1. monoclinic TiSn3Te8 [P2/m, #10]: LDA volume 28.9 Å3/atom
2. monoclinic Sc6NiRu2Ir3 [C2/m, #12], +3% strain applied along the [010] axis: HSE06 volume 16.5 Å3/atom
3. orthorhombic Sc4Sb3S [Cmmm, #65]: r2SCAN+SOC volume 23.5 Å3/atom
4. tetragonal SrZn3Al4 [P4/mmm, #123]: PBEsol volume 18.9 Å3/atom
5. NiAs-type TiS, -2.4% strain applied along the [1-100] axis: PBEsol volume 14.1 Å3/atom [experimental value: unstrained TiS (P63/mmc): volume 15.18 Å³/atom (diffraction)]
6. tetragonal FeCo2PtN [P4/mmm, #123]: rVV10 volume 11.4 Å3/atom
7. monoclinic CuAlTe2 [Pm, #6], P = 2 GPa: rev-vdW-DF2+U (remark: doubtful) volume 24.7 Å3/atom
8. WPtAg [P4/nmm], +1.2% biaxial strain in the (001) plane: HSEsol volume 15.7 Å3/atom